Simulation summary

FrYS$_{2}$ [P6$_{3}$/mmc] by PET-MAD-S 1.6+D3(BJ) (machine-learned potential) => shear modulus (Hill average) 24.51 GPa, Young's modulus (Hill average) 61.77 GPa, elastic constant C11 80.15 GPa, elastic constant C12 24.05 GPa, elastic constant C13 21.51 GPa, elastic constant C33 92.53 GPa
ordered In$_{0.25}$Ga$_{0.75}$N [Amm2], +2% biaxial strain in the (001) plane by WC => computed smallest direct gap 0.764 eV; vs lab value: In0.25Ga0.75N (alloy, wurtzite, P63mc): band gap = 2.71 eV (film, spectroscopic ellipsometry)
IrPt3 [Pmmm] by PBEsol => electron-phonon coupling constant λ 0.534, electrons' mean free path at 300 K 4.156 nm
CeNiO3 [R-3c] by PBEsol (remark: not the ground state; doubtful) => formation energy -2.30 eV per atom
Lu$_{2}$C$_{3}$N$_{6}$ [R32], +1.5% biaxial strain in the (10-10) plane by HISS => computed band gap 5.39 eV
InGa3P2Bi2 [Pm] by PET-OMat-S (machine-learned potential) => shear modulus (Hill average) 18.96 GPa, Young's modulus (Hill average) 49.68 GPa, Poisson's ratio (Hill average) 0.310, longitudinal speed of sound in a polycrystal 3.395 km/s, transverse speed of sound in a polycrystal 1.782 km/s, elastic Debye temperature 195.5 K
Cs$_{2}$SnClBr$_{5}$ [I4mm], on the lattice of Cs2GeClBr5 by PET-OMAD-S+D3(BJ) (machine-learned potential) (remark: without LO-TO splitting) => highest zone-center phonon 276 cm⁻¹
Al$_{5}$Sb$_{3}$Te$_{3}$ [Pmm2] by AM05 => hole mass (harmonic mean over directions) 0.680 m_e
LiFeHf$_{2}$O$_{6}$ [R3] by r²SCAN+rVV10 => magnetic moment 0.50 μB per atom
chalcopyrite AgInS$_{2}$, -1.5% biaxial strain in the (001) plane by PBEsol => energy relative to the unstrained cell 1.676 meV/atom, mean in-plane stress, positive in tension -0.722 GPa
YTiCu [P4/nmm], on the lattice of YScCu by LDA => computed band gap 0.00 eV
TiNb4AlC2 [P-6m2] by MACE-MPA-0 (machine-learned potential) (remark: without LO-TO splitting) => highest zone-center phonon 535 cm⁻¹
CuHg$_{2}$InSe$_{4}$ [I$\bar{4}$2m] by PBEsol => bulk modulus 57 GPa
CaYS$_{2}$ [P4/mmm] by LDA => lowest optical phonon at the zone centre (negative if imaginary) 123.8 cm⁻¹
Ga$_{2}$At$_{3}$ [I4$_{1}$/amd], +0.75% biaxial strain in the (110) plane by PET-MAD-S 1.6 (machine-learned potential) (remark: without LO-TO splitting) => highest zone-center phonon 124 cm⁻¹
ZnGeIn4O8 [R3m] by PBEsol => volume 13.2 Å³ per atom